{"formula": "tremolite (Ca2Mg5Si8O22(OH)2)", "xc": "DFT-LDA", "lattice constant a [angstrom]": 9.706, "b [angstrom]": 17.825, "c-axis lattice parameter [angstrom]": 5.232, "β angle [°]": 104.92}
{"formula": "lillianite Pb3Bi2S6", "observed": "a = 4.09, b = 13.58, c = 20.51 Å (diffraction, on the paper's own axes)", "xc": "r2SCAN+D3", "lattice constant a [angstrom]": 4.086, "b [angstrom]": 13.395, "c-axis lattice parameter [angstrom]": 20.690}
{"formula": "tetragonal Na3SbS4", "sg": "P-42_1c", "observed": "a = 7.145, c = 7.277 Å (tetragonal)", "xc": "rVV10", "lattice constant a [angstrom]": 7.143, "c-axis lattice parameter [angstrom]": 7.301}
{"formula": "Tl3PS4", "sg": "Pnma", "observed": "a = 8.733, b = 10.849, c = 8.959 Å (diffraction, on the paper's own axes)", "xc": "r2SCAN-L", "lattice constant a [angstrom]": 8.915, "b [angstrom]": 11.002, "c-axis lattice parameter [angstrom]": 9.130}
{"formula": "β-BeI2", "observed": "a = 12.19, c = 21.325 Å (diffraction)", "xc": "PBE+D3", "lattice constant a [angstrom]": 12.037, "c-axis lattice parameter [angstrom]": 21.319}
{"formula": "CaB4O7", "sg": "P2_1/c", "xc": "LAK", "lattice constant a [angstrom]": 7.812, "b [angstrom]": 9.906, "c-axis lattice parameter [angstrom]": 14.439, "β angle [°]": 121.40}
{"formula": "BaZnOS", "sg": "Cmcm", "observed": "a = 3.962, b = 12.854, c = 6.117 Å (240 K, diffraction, on the paper's own axes)", "xc": "AM05", "lattice constant a [angstrom]": 3.920, "b [angstrom]": 12.834, "c-axis lattice parameter [angstrom]": 6.075}
{"formula": "xenotime TbPO4", "observed": "a = 6.94, c = 6.068 Å (tetragonal)", "xc": "LAK", "lattice constant a [angstrom]": 6.948, "c-axis lattice parameter [angstrom]": 6.082}
{"formula": "xenotime YPO4", "observed": "a = 6.885, c = 5.982 Å", "xc": "r2SCAN meta-GGA", "lattice constant a [angstrom]": 6.904, "c-axis lattice parameter [angstrom]": 6.026}
{"formula": "hexagonal ReB2", "sg": "P63/mmc", "observed": "a = 2.9, c = 7.478 Å (hexagonal, powder)", "xc": "r2SCAN+D4", "lattice constant a [angstrom]": 2.896, "c-axis lattice parameter [angstrom]": 7.447}
{"formula": "RbCaF3", "sg": "Pm-3m", "observed": "a = 4.452 Å (cubic perovskite, X-ray powder diffraction)", "xc": "r2SCANh", "lattice constant a [angstrom]": 4.444}
{"formula": "cadmoindite (CdIn2S4)", "observed": "a = 10.82 Å", "xc": "DFT (PBEsol)", "lattice constant a [angstrom]": 10.846}
{"formula": "pyrochlore Y2Ti2O7", "observed": "a = 10.09 Å (pyrochlore, X-ray diffraction)", "xc": "PBE0", "lattice constant a [angstrom]": 10.065}
{"formula": "InVO4", "sg": "Cmcm", "observed": "a = 5.765, b = 8.542, c = 6.592 Å (diffraction, on the paper's own axes)", "xc": "revTPSS", "lattice constant a [angstrom]": 5.771, "b [angstrom]": 8.595, "c-axis lattice parameter [angstrom]": 6.680}
{"formula": "AgNbO3", "sg": "Pbcm", "observed": "a = 5.546, b = 5.603, c = 15.636 Å (292 K, diffraction, on the paper's own axes)", "xc": "vdW-DF2", "lattice constant a [angstrom]": 5.753, "b [angstrom]": 5.819, "c-axis lattice parameter [angstrom]": 15.937}
{"formula": "NiAs-type PtSn", "observed": "a = 4.103, c = 5.428 Å (NiAs type)", "xc": "optB86b-vdW", "lattice constant a [angstrom]": 4.150, "c-axis lattice parameter [angstrom]": 5.485}